[mBJ] monoclinic AuCsKP (#11): calculated VBM–CBM gap = 1.39 eV
[r2SCAN+D4] rhombohedral BiBr₆CsNa₂ (#146), (0001) plane strained biaxially by +2.4% (remark: without LO-TO splitting): highest phonon wavenumber at q = 0 (without LO–TO splitting) = 166 cm-1
[r2SCAN+D3(BJ)] trigonal H₂Mg₂O₃ (#164), -2% axial strain in the [112̄0] direction: lowest zone-centre optic mode frequency (negative when imaginary) = 151.8 cm-1
[DFT-r2SCAN] cubic LiPbRhTi (#216), +1% axial strain in the [001] direction: total energy per atom referenced to zero strain = 0.408 meV per atom, uniaxial stress (+ tensile, − compressive) = 0.810 GPa
[DFT-PBEsol] BeCaSnSiP4 (I-4): formation energy per atom = -0.25 eV/atom
[GFN1-xTB (tight binding)] hexagonal MoSe₄Zr (#187) (remark: doubtful: it relaxed to a cell whose proportions differ from the given one's by over 8%): G_Hill = 15.81 GPa, VRH Young's modulus = 42.49 GPa, elastic stiffness c11 = 111.4 GPa, elastic stiffness c12 = 43.37 GPa, elastic stiffness c13 = 13.55 GPa
[HSE12s] 1T-Se₂V, +1% axial strain in the [0001] direction: calculated VBM–CBM gap = 0.00 eV
[r2SCAN+rVV10] trigonal CdCl₆CsTl (#149), (0001) plane strained biaxially by -0.75%: total energy per atom referenced to zero strain = 0.343 meV per atom, avg. in-plane stress (+ = tension) = -0.209 GPa
[MACE-MPA-0 (machine-learned potential)] tetragonal CuIr₂Mo (#139): elastic stiffness c44 = 148.3 GPa, Poisson's ratio from the Hill-averaged bulk and shear moduli = 0.307, longitudinal sound velocity vl (polycrystalline) = 5.267 km s⁻¹, transverse sound velocity vt of the polycrystalline aggregate = 2.781 km s⁻¹, θD from the mean sound velocity = 383.9 K
[TASK] monoclinic Ca₅SrTe₆ (#12): calculated VBM–CBM gap = 2.83 eV
[DFT-r2SCAN] Cs2Cd2SSe2 (C2/m): cell volume per atom = 33.9 Å^3/atom
[WC] cubic Pd₃Zn (#221), (001) plane strained biaxially by +1.5%: lowest zone-centre optic mode frequency (negative when imaginary) = 128.8 cm-1
[MACE-MPA-0 (machine-learned potential)] monoclinic Ba₃CdPd₃Si₂Zn₃ (#8): G_Hill = 15.93 GPa, VRH Young's modulus = 42.24 GPa, Poisson's ratio from the Hill-averaged bulk and shear moduli = 0.326, longitudinal sound velocity vl (polycrystalline) = 3.207 km s⁻¹, transverse sound velocity vt of the polycrystalline aggregate = 1.629 km s⁻¹, θD from the mean sound velocity = 185.2 K
[DFT-HSE06] R-phase BiFeO₃, (0001) plane strained biaxially by -1%: calculated Eg^dir = 3.606 eV, max. atomic spin moment ms = 4.057 μ_B, total energy per atom referenced to zero strain = 2.542 meV per atom, avg. in-plane stress (+ = tension) = -3.273 GPa [expt.: unstrained BiFeO3 (R3c): ordered moment = 3.75 μB (for Fe)]
[DFT-PBEsol] rhombohedral GaSb (#166), -1% axial strain in the [0001] direction (remark: doubtful: the gap is so narrow that the bands may be crossed or inverted): calculated VBM–CBM gap = 0.02 eV [expt.: unstrained GaSb (ZnS type, F-43m): band gap = 0.7 eV (298 K)]
[DFT-r2SCAN] gupeiite (Fe₃Si), -0.8% axial strain in the [001] direction (remark: without LO-TO splitting): highest phonon wavenumber at q = 0 (without LO–TO splitting) = 348 cm-1
[DFT-PBEsol] tetragonal CoSc₄ (#87), (100) plane strained biaxially by -0.5%: lowest zone-centre optic mode frequency (negative when imaginary) = 87.27 cm-1
[DFT-r2SCAN] Ni3In2Se2 (R-3m), -1.5% biaxial strain in the (11-20) plane: (112̄0) out-of-plane strain = 1.482 %
[MACE-MPA-0 (machine-learned potential)] tetragonal Mo₃Ta₄ (#139): incompressibility = 260 GPa
[DFT-r2SCAN] trigonal C₂SiTi (#156), under an applied pressure of 9 GPa: unit cell dimension a = 3.203 Å, lattice parameter c = 5.016 Å, mass density = 3.724 g cm⁻³, mean NN distance = 1.890 Å, shortest C–neighbor distance in the first coordination shell = 1.852 Å, first-shell C bond distance (max.) = 2.084 Å
[r2SCAN+rVV10] rhombohedral GaIn₃N₅Sc (#160): cell volume per atom = 14.4 Å^3/atom
[r2SCAN+D4] monoclinic AgAuO₄Sr₂ (#12): formation energy per atom = -1.67 eV/atom
[DFT-r2SCAN] Mg3Zn4Te7 (R3m) (remark: without LO-TO splitting): highest phonon wavenumber at q = 0 (without LO–TO splitting) = 295 cm-1
[SCAN] Mg5SeTe4 (I-4m2), -3% biaxial strain in the (001) plane, other dimensions held: total energy per atom referenced to zero strain = 16.73 meV per atom, avg. in-plane stress (+ = tension) = -2.951 GPa
[DFT-r2SCAN] rhombohedral AlGa₂N₅Sc₂ (#160): mass density = 4.372 g cm⁻³, mean NN distance = 1.960 Å, unit cell dimension a = 3.262 Å, lattice parameter c = 40.35 Å, average nearest-neighbor distance at the 4-coordinate Sc site = 2.060 Å
[EAM (force field)] TiPt5 (Cmmm): cell volume per atom = 15.3 Å^3/atom
[DFT-r2SCAN] orthorhombic AsLaNi₂Sb (#63) (remark: without LO-TO splitting): highest phonon wavenumber at q = 0 (without LO–TO splitting) = 254 cm-1
[AM05] tetragonal Si₂TiW (#99): calculated VBM–CBM gap = 0.00 eV
[DFT (LDA)] cubic MgNi₄Sc (#216): average DOS within approximately ±0.2 eV of the Fermi level = 0.780 states/eV per atom
[PET-OMAD-S (machine-learned potential)] zircon-type O₄PSc (#141): cell volume per atom = 10.5 Å^3/atom [expt.: volume = 10.43 Å³/atom (diffraction)]
[PET-OMat-S (machine-learned potential)] rhombohedral AsIn₂P (#160), (0001) plane strained biaxially by +1%: lowest zone-centre optic mode frequency (negative when imaginary) = 37.30 cm-1
[DFT-HSE06] rhombohedral CaLaSbTe (#160): calculated VBM–CBM gap = 0.87 eV